Computed values

crystal; symmetry; system; method; remark; top optical phonon [cm-1]; lab value
Cu2SiS3; Cmc21; +2% uniaxial strain along [100]; DFT-PBEsol; without LO-TO splitting; 534; -
wurtzite ZnO; -; +1% uniaxial strain along [1-100]; PET-OMAD-S+D3(BJ) (machine-learned potential); without LO-TO splitting; 536; unstrained ZnO (P63mc): highest zone-centre phonon 551.7 cm⁻¹ (single crystal, 10 K, inelastic neutron scattering)
SnCaS3; R-3c, no. 167; -; DFT (r2SCAN); without LO-TO splitting; 352; -
PtSeSO8; Cm, no. 8; +1.6% biaxial strain in the (010) plane, other dimensions held; rVV10; without LO-TO splitting; 1247; -
Sn2AgMgSr; I-4m2, no. 119; -; DFT (r2SCAN); without LO-TO splitting; 237; -
Pt3ScLu2Li3Si3; Imm2, no. 44; -; DFT-PBEsol; without LO-TO splitting; 410; -
NaICl2; C2/c, no. 15; +2% biaxial strain in the (001) plane, other dimensions held; DFT (r2SCAN); without LO-TO splitting; 256; -
Rb2TeO4; I4/mmm, no. 139; -; DFT-PBEsol; without LO-TO splitting; 708; -
zinc-blende BeSe; F-43m, no. 216; at 5 GPa; r²SCAN+D4; without LO-TO splitting; 544; BeSe (F-43m): highest zone-centre phonon 501 cm⁻¹ (film, Raman scattering)
Ag3As; Pmmn, no. 59; -; DFT (r2SCAN); without LO-TO splitting; 147; -
AlGa3InN5; Imm2, no. 44; -; DFT-PBEsol; without LO-TO splitting; 729; -
anti-CdI2-type Ti2O; -; +2% uniaxial strain along [1-100]; hybrid DFT (HSE06); without LO-TO splitting; 501; -